DFT results

Formula; Space group; Functional; Electronic permittivity by r2SCAN; experiment
Sc₂GeSe₄; Fd3̄m, no. 227; r2SCAN; 13.20; -
Zn23Be2S24; P1; r2SCAN; 5.60; -
HgAg₂SiSe₂S₂; C2, no. 5; r2SCAN; 7.64; -
Al₃Ga₅Be₄O₁₆; P1̄, no. 2; r2SCAN; 3.39; -
HgCaTe₂; C2/m, no. 12; r2SCAN; 7.53; -
Ti₃Zn₄Ge₃O₁₆; P1, no. 1; r2SCAN; 4.66; -
ZnZrO₃ (zinc zirconate); R3c, no. 161; r2SCAN; 4.58; -
Sc₂Cu₄Dy₂K₂S₉; C2/m, no. 12; r2SCAN; 7.04; -
TiBaN₂; Pbca, no. 61; r2SCAN; 5.99; -
MoTe₆O₆F₃₀; P1̄, no. 2; r2SCAN; 2.49; -
Cs2GaTaSe3S2; C2; r2SCAN; 5.01; -
Ir₄Si₃As₂Te₃; P1̄, no. 2; r2SCAN; 17.28; -
WTeS; Cmc2₁, no. 36; r2SCAN; 13.10; -
Zr₂O₉As₂; C2/m, no. 12; r2SCAN; 3.52; -
Nb₃AgBa₂O₁₀; I4̄m2, no. 119; r2SCAN; 4.73; -
rutile TiO2; P42/mnm; r2SCAN; 6.99; electronic permittivity = 7.37 (rutile, weighted mean over directions)
K3NbTeS3; Pm; r2SCAN; 4.10; -
Cu2HgZn5Al2Te10; C2; r2SCAN; 8.61; -
GeS (germanium monosulfide); Pmc2₁, no. 26; r2SCAN; 11.59; GeS (Pnma): electronic permittivity = 14.8 (along c)
TaGaBa₂O₆; Fm3̄m, no. 225; r2SCAN; 4.49; -
HfPbO₄; P2/c, no. 13; r2SCAN; 5.29; -
GaAlSb2; I-42d; r2SCAN; 12.18; -
ZnB2O4; R-3; r2SCAN; 3.11; -
GaSrLiN₂; P1̄, no. 2; r2SCAN; 5.65; -
BiHg₄K₂₄AsTe₁₀; R3m, no. 160; r2SCAN; 4.06; -
TiGa₅Sc₃ZnO₁₅; C2/m, no. 12; r2SCAN; 4.04; -
In₂Sc₃Ag₂Li₃O₁₀; P3̄m1, no. 164; r2SCAN; 4.48; -
ordered In₀.₂Al₀.₈N; Cmc2₁, no. 36; r2SCAN; 4.70; In0.2Al0.8N (alloy, P63mc): electronic permittivity = 4.57 (film, in the basal plane, 300 K, spectroscopic ellipsometry)
ordered Mg₀.₉₃₇₅Zn₀.₀₆₂₅S; Cmm2, no. 35; r2SCAN; 3.85; -
Hf₁₂O₂₃; P1, no. 1; r2SCAN; 4.94; -
AgIn₅Hf₂B₈O₂₄; R3̄, no. 148; r2SCAN; 3.49; -
Zr₂LiN₃; P3̄m1, no. 164; r2SCAN; 7.93; -